Task: estimate the M05-2X result for LiAlO2 [P63/mmc] (at 8 GPa).
Answer: calculated band gap 8.92 eV

Q: What does HSE06 give for wurtzite GaP [P63mc] (at 2 GPa)?
A: The calculated band gap is 2.21 eV.
In experiments on GaP (wurtzite, P63mc), the band gap is 2.13 eV (nanostructure, 4 K).

Task: estimate the rSCAN result for trigonal SnTiPtSe₆ [#163].
Answer: calculated band gap 0.27 eV

Task: estimate the r2SCAN result for monoclinic Mg₈Pt₄Pd₂LiZn [#10].
Answer: calculated band gap 0.00 eV

Q: What does PBE0 give for rhombohedral CaSbO₃ [#148] (shear strain of +1.5% between the [112̄0] and [0001] directions)?
A: The calculated band gap is 3.25 eV.

Task: estimate the r2SCAN result for GeCrF6 [R-3m] (on the lattice of GeWF6).
Answer: calculated band gap 0.00 eV

Q: What does HSE06 give for rhombohedral Mg₂GdPt₉ [#166] (using the Mg₂GdNi₉ cell parameters)?
A: The calculated band gap is 0.00 eV.

Q: What does r2SCAN+rVV10 give for trigonal TiPtS₃Te [#156]?
A: The calculated band gap is 0.00 eV.